Computed values

Within HSE06, a silicon substitutional on antimony (site 4 of 4) in trigonal Al3AsSb2 [No. 156] (6.25% Si substitution) is found to have a calculated largest energy gap near the Fermi level of 0.936 eV and a calculated energy gap between occupied and unoccupied states of 0.000 eV.
A neutral Na vacancy in NaInO2 [R-3m] (28-atom cell) was studied in PBEsol, where its calculated largest energy gap near the Fermi level equals 2.119 eV and its calculated energy gap between occupied and unoccupied states equals 0.000 eV. As measured, undoped NaInO2 (R-3m) has a band gap of 3.9 eV (powder).
The neutral sulfur self-interstitial in tetragonal TiS2 [No. 141] (24-atom simulation cell) was studied in GFN1-xTB (tight binding), where its calculated largest energy gap near the Fermi level equals 0.385 eV and its calculated energy gap between occupied and unoccupied states equals 0.385 eV. Experiment gives undoped TiS2 (C6 (CdI2 type), P-3m1) an optical gap of 0.7 eV (298 K, near-stoichiometric, slightly Ti-rich).
Within HSE06@PBE, SnSiO4 [Cmmm] (under +3% of biaxial strain in the (010) plane ({110} on the underlying tetragonal axes)) is found to have a calculated largest energy gap near the Fermi level of 2.889 eV and a calculated energy gap between occupied and unoccupied states of 2.889 eV.
Within HSE06@PBE, rhombohedral Ca2NBr [No. 166] (biaxially strained by +2.25% in the ordered crystal's own (0001) plane) is found to have a calculated largest energy gap near the Fermi level of 3.744 eV and a calculated energy gap between occupied and unoccupied states of 3.744 eV.
Within B3LYP, a neutral Si vacancy (site 3 of 5) in GeSi5C6 [P3m1] (48-atom cell) (remark: doubtful) is found to have a calculated largest energy gap near the Fermi level of 1.358 eV.
An iodine substitutional on selenium in orthorhombic RuSe2 [No. 58] (12.5% I substitution) was studied in PBE, where its calculated largest energy gap near the Fermi level equals 0.300 eV and its calculated energy gap between occupied and unoccupied states equals 0.000 eV. Measurements on undoped RuSe2 (Pa-3) find an optical gap of 1.0 eV (298 K).
Within PBE, a neutral gallium-site vacancy in chalcopyrite GaCuSe2 [No. 122] (32-atom simulation cell) is found to have a calculated largest energy gap near the Fermi level of 0.268 eV and a calculated energy gap between occupied and unoccupied states of 0.000 eV. In experiments on undoped GaCuSe2 (I-42d), the band gap is 1.69 eV (295 K, E0(A) transition).
rhombohedral LaAlO3 [R-3c] was studied in PBE+D3(BJ), where its calculated largest energy gap near the Fermi level equals 4.059 eV and its calculated energy gap between occupied and unoccupied states equals 4.059 eV. Experiment gives LaAlO3 (R-3c) a band gap of 5.6 eV (single crystal, optical measurement).
Within r2SCAN, the neutral boron self-interstitial in rhombohedral B2AsSb [No. 160] (28-atom simulation cell) is found to have a calculated largest energy gap near the Fermi level of 0.208 eV and a calculated energy gap between occupied and unoccupied states of 0.000 eV.
A neutral selenium-site vacancy (site 2 of 2) in monoclinic Cd2SeTe [No. 3] (24-atom simulation cell) was studied in HSE06@PBE, where its calculated largest energy gap near the Fermi level equals 1.534 eV and its calculated energy gap between occupied and unoccupied states equals 1.534 eV.
Within HSE06, a neutral monovacancy in rhombohedral graphite (C) [No. 166] (32-atom simulation cell) (remark: doubtful: the moment doesn't fit the electron count, so bands are partly filled on this k-mesh) is found to have a calculated largest energy gap near the Fermi level of 0.522 eV, a calculated energy gap between occupied and unoccupied states of 0.000 eV, a cell spin magnetic moment of 0.750 μB and a max. atomic spin moment ms of 0.123 μB. In experiments on undoped C (phase not stated), the band gap is 5.5 eV (indirect).